1. diamond cubic Si: HSE06@PBE calculated smallest direct gap 3.300 eV; vs measured: smallest direct gap = 3.4 eV (diamond, approximate)
2. (11-20) Y2CoAgBi2 surface (R3m), 9.3 Å thin film: PBEsol (remark: doubtful: the gap is so narrow that the bands may be crossed or inverted) calculated smallest direct gap 0.133 eV
3. (1 0 0) Cd3SSe2 surface (I-4m2), 4.3 Å thin film: PBE calculated smallest direct gap 1.894 eV
4. (11-20) ordered CdSe0.2Te0.8 surface (R3m), 9.2 Å thin film: HSE06 calculated smallest direct gap 2.092 eV; vs measured: bulk CdSe0.2Te0.8 (alloy, F-43m): band gap = 1.43 eV (photoluminescence)
5. ordered In0.75Ga0.25Te (Pm): HSE06@PBE calculated smallest direct gap 0.791 eV
6. (1 0 0) body-centered tetragonal ZnO surface, 11.1 Å thin film: PBE0@PBE calculated smallest direct gap 3.546 eV; vs measured: bulk ZnO (wurtzite, P63mc): band gap = 3.2 eV
7. CsBiF6, (11-20) film, about 8 Å thick, with Cl for the outermost F: PBEsol calculated smallest direct gap 2.450 eV
8. scheelite-type NaO4I: LDA calculated smallest direct gap 1.783 eV
9. Ge2CO2 (I-4m2): HSE06 calculated smallest direct gap 2.772 eV
10. (1 1 0) ordered Sc0.5In0.5N surface (P4/mmm), 9.1 Å thin film: HSE06 calculated smallest direct gap 1.605 eV
11. (0 1 0) Ge7C surface (Cm), 9.5 Å thin film: r2SCAN (remark: doubtful: the gap is so narrow that the bands may be crossed or inverted) calculated smallest direct gap 0.192 eV
12. BiSbTe3 (R3m), 2D slab, 2L: HSE06 calculated smallest direct gap 0.848 eV
13. LiGaSe2, (11-20) film, about 8 Å thick (on the ordered crystal's own axes): HSE06 calculated smallest direct gap 2.282 eV
14. (0 1 0) ordered Sn0.5Si0.5O2 surface (Cmmm), 12.9 Å thin film: PBE0@PBE calculated smallest direct gap 4.087 eV
15. InSe (R3m), 2D slab, 1L: HSE06@PBE calculated smallest direct gap 2.436 eV; vs measured: bulk InSe (rhombohedral, R3m): smallest direct gap = 1.35 eV
16. (1 1 0) 3C-SiC surface, d_slab = 13.9 Å, hydrogen termination: PBE+D3(BJ) calculated smallest direct gap 1.748 eV; vs measured: bulk SiC (cubic, F-43m): smallest direct gap = 6.0 eV (300 K)
17. (0 0 1) rock-salt CsCl surface (Fm-3m), 3.5 Å thin film: HSE06 calculated smallest direct gap 5.451 eV; vs measured: bulk CsCl (Pm-3m): band gap = 8.3 eV
18. (0 0 1) scheelite-type NaReO4 surface, 8.7 Å thin film: HSE06@PBE calculated smallest direct gap 5.229 eV
19. tetragonal SrTiO3: PBE calculated smallest direct gap 2.007 eV; vs measured: band gap = 3.26 eV (perovskite, single crystal, 3 K, optical absorption)
20. Li2AgCl3 (Immm): r2SCAN calculated smallest direct gap 4.276 eV
21. (10-10) ZrSiC2 surface (P63mc), 8.5 Å thin film: PBEsol calculated smallest direct gap 0.462 eV
22. (0001) alpha-quartz GeO2 surface, 9.6 Å thin film: HSE06@PBE calculated smallest direct gap 5.147 eV; vs measured: bulk GeO2 (hexagonal, quartz type, P3121): band gap = 6.6 eV
23. theta-Al2O3 (C2/m), (100) surface, 17.4 Å film: PBE0@PBE calculated smallest direct gap 7.003 eV; vs measured: bulk Al2O3 (hR10, R-3c): band gap = 8.7 eV (ceramic, >99% purity)
24. cerussite (PbCO3) (Pnma), (001) surface, 17.1 Å film: SCAN calculated smallest direct gap 3.663 eV; vs measured: bulk PbCO3 (Pnma): band gap = 4.4 eV
25. As4P3I3 (Cm), 2D slab, 1L: HSEsol calculated smallest direct gap 0.691 eV
26. (11-20) Tl3Br2I surface (P-6m2), 6.8 Å thin film: PBEsol calculated smallest direct gap 2.119 eV
27. (0 1 0) ordered In0.25Ga0.75As0.75Sb0.25 surface (Cm), 10.4 Å thin film: HSE06+D3(BJ) calculated smallest direct gap 1.392 eV
28. MgHg4S5 (I-4m2): PBE+D3 calculated smallest direct gap 0.305 eV
29. CdHg2SeTe2 (P3m1): HSE06 calculated smallest direct gap 0.199 eV
30. (1 1 0) MgWO4 surface (I41/amd), 4.8 Å thin film: PBE0@PBE calculated smallest direct gap 5.965 eV; vs measured: bulk MgWO4 (wolframite, monoclinic, P2/c): band gap = 4.06 eV
31. SnPtS2Se2 (P2/m), sheet, 2 layers: HSE06@PBE calculated smallest direct gap 1.935 eV
32. Ga2AlN3 (P3m1): HSE06 calculated smallest direct gap 3.412 eV; vs measured: Ga2AlN3 (alloy, P63mc): band gap = 4.09 eV (film, photoluminescence peak)